First-principles data

Experimentally, LiAlSiO4 (Pna21) has a volume of 11.54 Å³/atom (diffraction). LiAlSiO4 (space group C2221) was studied in r2SCAN, where its cell volume per atom equals 11.5 Å^3/atom. ThFe4Si4 (space group I4/mmm) was studied in r2SCAN, where its cell volume per atom equals 13.2 Å^3/atom. Measurements on Li5TlO4 (P42/nmc) find a volume of 10.34 Å³/atom (diffraction). Within r2SCAN, Li5TlO4 (space group Pmmn) is found to have a cell volume per atom of 11.0 Å^3/atom. Rb3Mn4CuP4 (space group Amm2) was studied in r2SCAN, where its cell volume per atom equals 22.3 Å^3/atom. Experimentally, Mg3Au (P-3c1) has a volume of 19.96 Å³/atom (diffraction). Mg3Au (space group P42/mnm) was studied in r2SCAN, where its cell volume per atom equals 22.3 Å^3/atom. In the lab, MnP (Pnma) shows a volume of 12.34 Å³/atom (diffraction). MnP (space group P-6m2) was studied in r2SCAN, where its cell volume per atom equals 14.7 Å^3/atom. Within r2SCAN+U, spinel zinc cobaltite is found to have a cell volume per atom of 9.4 Å^3/atom. Within r2SCAN, KLiCd3O4 (space group Cm) is found to have a cell volume per atom of 15.0 Å^3/atom. Within LDA, Ca2Zn3Ga (space group P63/mmc) is found to have a cell volume per atom of 18.1 Å^3/atom. BaAuIn (space group P63/mmc) was studied in r2SCAN, where its cell volume per atom equals 31.2 Å^3/atom. Within r2SCAN+D3, Hg2TeI (space group Cmcm) is found to have a cell volume per atom of 35.8 Å^3/atom. Mn2PdF6 (space group P42/mnm) was studied in r2SCAN+U, where its cell volume per atom equals 13.4 Å^3/atom. Within r2SCAN, CaBe5N4 (space group I-4) is found to have a cell volume per atom of 7.7 Å^3/atom. MgIn2Se4 (space group R-3m) was studied in r2SCAN, where its cell volume per atom equals 28.0 Å^3/atom. Within r2SCAN, Hf5Al3C (space group P63/mcm) is found to have a cell volume per atom of 18.0 Å^3/atom. HfTaN3 (space group R-3) was studied in r2SCAN, where its cell volume per atom equals 12.0 Å^3/atom. KHgBi (space group Pnma) was studied in LDA, where its cell volume per atom equals 30.2 Å^3/atom. In experiments on NiAsS (P213), the volume is 15.28 Å³/atom (diffraction). orthorhombic gersdorffite (nickel sulfarsenide) was studied in PBE, where its cell volume per atom equals 15.5 Å^3/atom. Co3Al3Cr2O12 (space group R3) was studied in r2SCAN+U, where its cell volume per atom equals 8.8 Å^3/atom. Experiment gives Al4CO4 (Cmc21) a volume of 12.46 Å³/atom (diffraction). Within r2SCAN, Al4CO4 (space group I-4) is found to have a cell volume per atom of 11.7 Å^3/atom. CsCuSe (space group Cmcm) was studied in PBE, where its cell volume per atom equals 43.1 Å^3/atom. In experiments on CeCuGe (P63/mmc), the volume is 21.15 Å³/atom (diffraction). CeCuGe (space group P63/mmc) was studied in PBE, where its cell volume per atom equals 20.7 Å^3/atom. Within PBE, thiospinel ZnCo2S4 is found to have a cell volume per atom of 16.0 Å^3/atom. Within r2SCAN, Tb2Pd7Au7 (space group P222) is found to have a cell volume per atom of 17.2 Å^3/atom. LiNiF4 (space group P21/c) was studied in r2SCAN+U, where its cell volume per atom equals 10.1 Å^3/atom. Within PBE0, KPbF3 (space group R3c) is found to have a cell volume per atom of 20.3 Å^3/atom. BaVHO2 (space group Cmcm) was studied in r2SCAN+U+rVV10, where its cell volume per atom equals 13.5 Å^3/atom. Within r2SCAN, titanium monohydride (space group C2/m) is found to have a cell volume per atom of 9.9 Å^3/atom. Within PBE0, LiLuO2 (space group I41/amd) is found to have a cell volume per atom of 12.0 Å^3/atom. BaPt2Ge2 (space group P4/nmm) was studied in PBE, where its cell volume per atom equals 21.4 Å^3/atom. Cs3NiO4 (space group I-42m) was studied in r2SCAN, where its cell volume per atom equals 24.1 Å^3/atom. Within r2SCAN+rVV10, Cs2Nb3Re3Se6 (space group P-6) is found to have a cell volume per atom of 25.7 Å^3/atom.